Calculated properties

SrCuAgPbSSe3 in P1, no. 1 / MACE-MPA-0 (machine-learned potential) (remark: without LO-TO splitting) / highest Γ-point phonon frequency 282 1/cm
In2SrCl2Br2 in C2/m, no. 12 / DFT (LDA) / conduction-band effective mass 0.56 m_0
Fe3In in Pm-3m, no. 221 / hybrid DFT (HSE06) / formation energy from the elements 0.11 eV per atom
Al3PAs2 in I-4m2, +2% biaxial strain in the (001) plane, other dimensions held / GFN1-xTB (tight binding) / E_strain 7.588 meV/atom / mean biaxial stress (tension positive) 2.698 GPa
wurtzite ZnTe in P63mc / DFT-PBEsol (remark: without LO-TO splitting) / highest Γ-point phonon frequency 183 1/cm; vs lab value: ZnTe (F-43m): highest zone-centre phonon = 176.8 cm⁻¹ (inelastic neutron scattering at room temperature)
ordered Mg0.5Cd0.5Te in Pmc21, no. 26 / B3LYP / computed minimum vertical band gap 2.690 eV
wurtzite AlP in P63mc, no. 186 / DFT-PBEsol / formation energy from the elements -0.57 eV per atom; vs lab value: AlP (F-43m): formation enthalpy = -166.5 kJ/mol, or -0.8628 eV/atom (single crystal, 298 K)
SrCuBiTe3 in P21/m, no. 11 / PBEsol+D3(BJ)+U / computed minimum vertical band gap 0.924 eV